Simulation summary

We ran GGA-PBEsol on In₆ScLa in P4/mmm (+1.2% biaxial strain in the (001) plane) and found that its mean atomic volume is 24.5 Å^3/atom.
We ran GGA-PBE on PbGe₇ in P3m1 and found that its mean atomic volume is 26.1 Å^3/atom.
When Ru₂CrLi in Fm3̄m (-0.5% biaxial strain in the (001) plane) is calculated with GGA-PBE, the mean atomic volume is 12.3 Å^3/atom.
We ran PET-OMat-S (machine-learned potential) on KLaZrTiO6 in P2/m and found that its mean atomic volume is 13.3 Å^3/atom.
When MgCu2-type Al₂Ca (at 1.5 GPa) is calculated with GGA-PBEsol, the mean atomic volume is 20.4 Å^3/atom. As measured, Al2Ca (Fd-3m) at ambient pressure has a volume of 21.49 Å³/atom (diffraction).
When Hf2ZrTiO8 in I-42m is calculated with r²SCAN, the mean atomic volume is 10.9 Å^3/atom.
When β-NaFeO2-type MgSiN₂ is calculated with MACE-MPA-0 (machine-learned potential), the mean atomic volume is 10.9 Å^3/atom.
When WSnO₅ in Cc (at 6 GPa) is calculated with GGA-PBEsol, the mean atomic volume is 11.4 Å^3/atom.